## hexagonal NaSrP (space group P6̄2m)
the study of doping limits (r²SCAN+rVV10, against HSE06's band edges) results
p-type pinning level E_pin − E_VBM: -0.29 eV
CBM energy minus n-type Fermi-level pinning energy: -0.09 eV

## orthorhombic KGaTa₃WTe₄ (space group Immm)
r²SCAN+rVV10 results
calculated bandgap energy: 0.0 eV

## orthorhombic Sm₁₂ScPd₁₁AgSn₁₁ (space group Amm2)
r2SCAN results
remark: 4f levels left out
calculated bandgap energy: 0.0 eV

## (111) cubic Ca₄Al₆O₁₃ surface (space group I4̄3m)
r2SCAN results
remark: may be polar
surface energy σ: 1.6 J/m²

## monoclinic Zr₆Ti₁₂TaSbO₄₀ (space group P2)
r2SCAN results
bulk elastic modulus: 181 GPa

## tetragonal NiAg₄Au₁₁ (space group I4/mmm)
r2SCAN results
formation enthalpy: 0.0 eV/atom

## Ti5NbC6 (space group C2/m)
r2SCAN results
modulus of rigidity: 204 GPa
tensile modulus: 490 GPa

## hexagonal Li₃CuAl₂O₄F₂ (space group P6₃/mmc)
r2SCAN results
magnetic moment per atom: 0.0 Bohr magnetons per atom

## monoclinic ThHfO₄ (space group C2/c)
G0W0 from r²SCAN, before the exciton results
calculated G₀W₀ quasiparticle gap (excitonic effects neglected): 7.09 eV

## rhombohedral Pb₂ScHf₆N₆ (space group R3̄m)
r2SCAN results
density ρ: 12.02 g cm⁻³
E_coh per atom: 6.66 eV/atom
DOS(EF): 0.32 per eV per atom

## SrHfO3 (space group Pnma), (010) surface
r²SCAN+rVV10 results
surface energy σ: 1.5 J/m²

## monoclinic Ca₂CuNbO₆ (space group P2₁/c)
r2SCAN results
density ρ: 4.84 g cm⁻³
E_coh per atom: 5.72 eV/atom

## triclinic Ca₇Bi₂S₁₀ (space group P1)
r2SCAN results
modulus of rigidity: 34 GPa
tensile modulus: 83 GPa

## triclinic NaLi₂Mg₆Ga₃Te₁₂ (space group P1)
derived from HSE06, and from the study of doping limits (r²SCAN+rVV10, against HSE06's band edges) results
energy difference between the n-type and p-type doping limits: 0.18 eV

## CuFe3(PO4)4 (space group Pm)
r²SCAN+U+rVV10 results
atomic volume: 11 Å^3/atom

## tetragonal HfPt₆Sn (space group P4/mmm)
r2SCAN results
remark: −1.01 eV on another face
ΔE_OH* (r2SCAN): 0.05 eV

## Ni11Ir24Sb (space group Pmmm), (100) surface
r2SCAN results
surface energy σ: 2.4 J/m²

## Al5O6(AsO4) (space group P2/m)
r2SCAN results
magnetic moment per atom: 0.0 Bohr magnetons per atom

## trigonal Ca₃Ga₃Ge₃O₁₄ (space group P321)
r2SCAN results
bulk elastic modulus: 112 GPa

## (102) tetragonal Mn₅GaB₂ surface (space group I4/mcm)
r2SCAN results
work function: 4.5 eV

## cubic Cs₉AsTe₃ (space group Pm3̄m)
r²SCAN+rVV10 results
modulus of rigidity: 5 GPa
tensile modulus: 13 GPa

## tetragonal Ta₂Co₂GaSb (space group P4̄m2)
r²SCAN+rVV10 results
atomic volume: 16 Å^3/atom

## NiGe2F6 (space group Pa-3), ion: F, by: vacancy, directions: 3
r²SCAN+U (on a learned potential's structures, which DFT didn't relax again where its forces were small, with any size correction from that potential's own relaxations) results
migration barrier Em for 3D F diffusion by the vacancy mechanism: 0.38 eV

## tetragonal TaW₇ (space group P4/mmm)
r2SCAN results
formation enthalpy: -0.1 eV/atom

## La3Sc2Al2BO12 (space group I41/acd)
HSE06 results
calculated smallest direct gap: 4.28 eV
density ρ: 5.17 g cm⁻³

## tetragonal Ba₂CuWO₆ (space group I4/mmm)
r²SCAN+U results
magnetic moment per atom: 0.0 Bohr magnetons per atom

## triclinic CuAl(PO₄)F (space group P1̄)
HSE06 results
calculated bandgap energy: 4.2 eV

## (0001) ilmenite-type CaSnO₃ surface
r2SCAN results
E_vac − E_VBM (semilocal DFT): 4.45 eV
electron affinity Eea calculated with a semilocal XC functional: 0.66 eV
measured: CaSnO3 (Pnma): ionisation energy = 8.305 eV (film, 12 nm, in situ UPS)

## triclinic Ge₉O₁₆ (space group P1)
HSE06 results
calculated bandgap energy: 1.4 eV

## trigonal Ti₃₀WMo₆N₃₉ (space group P3̄1m)
r2SCAN results
calculated bandgap energy: 0.0 eV

## tetragonal ordered Mg₀.₇₅Zn₀.₂₅Se (space group I4̄2m)
r²SCAN+rVV10 results
minimum energy separation to the next conduction band for states near the CBM: 0.66 eV
lightest principal electron mass: 0.20 m_e
m*e along the heaviest axis: 0.21 m_e
abs(Ec↑ − Ec↓): 0.00 eV
splitting between the lowest and next conduction bands at the conduction band minimum: 0.73 eV
minimum VB1–VB2 splitting over states near the VBM: 0.00 eV

## La2Bi3RhTe9 (space group P31m)
r²SCAN+rVV10 results
modulus of rigidity: 12 GPa
tensile modulus: 32 GPa